{"compound": "Ga5Ge3", "space_group": "C2/m", "method": "r2SCAN", "V/N [Å3/atom]": 21}
{"compound": "Mg2Cr2S5", "space_group": "C2/m", "method": "r2SCAN+rVV10", "V/N [Å3/atom]": 18}
{"compound": "YFeSc2O6", "space_group": "Pc", "method": "r2SCAN+U", "V/N [Å3/atom]": 12}
{"compound": "IrWO5", "space_group": "P-1", "method": "r2SCAN+rVV10", "V/N [Å3/atom]": 11}
{"compound": "Fe2Ir3B", "space_group": "P6_3/mmc", "method": "r2SCAN", "V/N [Å3/atom]": 12}
{"compound": "MgGaAt5", "space_group": "P-1", "method": "r2SCAN+rVV10", "V/N [Å3/atom]": 43}
{"compound": "LaZr3N5", "space_group": "Pnma", "method": "r2SCAN", "V/N [Å3/atom]": 14}
{"compound": "SrZnSn5", "space_group": "C2/m", "method": "r2SCAN", "V/N [Å3/atom]": 31}
{"compound": "Ba3Ti2ReO6(BO3)2", "space_group": "Ima2", "method": "r2SCAN", "V/N [Å3/atom]": 13}
{"compound": "Co3PdCu4", "space_group": "P4/mmm", "method": "r2SCAN", "V/N [Å3/atom]": 12}
{"compound": "La2SnO4", "space_group": "C2/c", "method": "r2SCAN+rVV10", "V/N [Å3/atom]": 18}
{"compound": "Cd2Sc2O5", "space_group": "P-1", "method": "r2SCAN", "V/N [Å3/atom]": 13}
{"compound": "Pr2Co2O7", "space_group": "Fd-3m", "method": "r2SCAN+U", "V/N [Å3/atom]": 12}
{"compound": "LaFeO3 (lanthanum iron oxide)", "space_group": "Cmcm", "method": "r2SCAN", "V/N [Å3/atom]": 15, "lab value": "LaFeO3 (Pnma): volume 12.11 Å³/atom (diffraction)"}
{"compound": "CoGaTaS5", "space_group": "P1", "method": "r2SCAN+rVV10", "V/N [Å3/atom]": 20}
{"compound": "Sn3Bi2", "space_group": "R-3m", "method": "r2SCAN+rVV10", "V/N [Å3/atom]": 30}
{"compound": "BiAl3Te3", "space_group": "Cmc2_1", "method": "r2SCAN+rVV10", "V/N [Å3/atom]": 32}
{"compound": "EuNb2V2", "space_group": "P-3m1", "method": "r2SCAN", "V/N [Å3/atom]": 23}
{"compound": "Sr3Fe2O5", "space_group": "Cmmm", "method": "r2SCAN+U", "V/N [Å3/atom]": 14}
{"compound": "Cu3Sn2O5", "space_group": "P1", "method": "r2SCAN+rVV10", "V/N [Å3/atom]": 12}
{"compound": "Mg3Ru2In5", "space_group": "I4_132", "method": "r2SCAN", "V/N [Å3/atom]": 24}
{"compound": "ZrVSbO7", "space_group": "P2_1/c", "method": "r2SCAN+rVV10", "V/N [Å3/atom]": 15}
{"compound": "Cr3Al2Ge", "space_group": "P-3m1", "method": "r2SCAN", "V/N [Å3/atom]": 15}
{"compound": "CaMg9V5O15", "space_group": "Cm", "method": "r2SCAN+U", "V/N [Å3/atom]": 10}